Calculated properties

| compound | symmetry | case | functional | remark | result | experimental value |
|---|---|---|---|---|---|---|
| GeO2 | Pbca | - | rigid-ion Morse (force field) | - | volume 10 Å³ per atom | GeO2 (P42/mnm): volume 9.26 Å³/atom (diffraction) |
| Zr2Ti2N3 | C2/m | cell parameters taken from Ti2V2N3 | DFT-r2SCAN | - | λ_e-ph 0.457; mean free path of electrons at 300 K 6.342 nm | - |
| In2Ga2AlSb5 | Imm2 | - | DFT (LDA) | - | computed E_g (direct) 0.145 eV | - |
| GaGeSb | R-3m | - | DFT-PBEsol | - | DOS near E_F (about ±0.2 eV) 0.116 states/eV per atom; Hill shear modulus 30.10 GPa; modulus of elasticity (Hill average) 76.27 GPa; second-order elastic constant C11 94.05 GPa; second-order elastic constant C12 34.78 GPa; second-order elastic constant C13 29.68 GPa | - |
| Au2RhLa | I4/mmm | - | vdW-DF-C09 | - | volume 19 Å³ per atom | - |
| NiRhCa2Ge2 | P-4m2 | - | MS-B86bl | doubtful: it relaxed to a cell whose proportions differ from the given one's by over 8% | E_form -0.6 eV atom⁻¹ | - |
| Ca2Li3Ga | Cm | - | DFT-HSE06 | - | E_form -0.1 eV atom⁻¹ | - |
| Au7Ni | Fm-3m | - | DFT-r2SCAN | - | λ_e-ph 0.163; mean free path of electrons at 300 K 25.42 nm | - |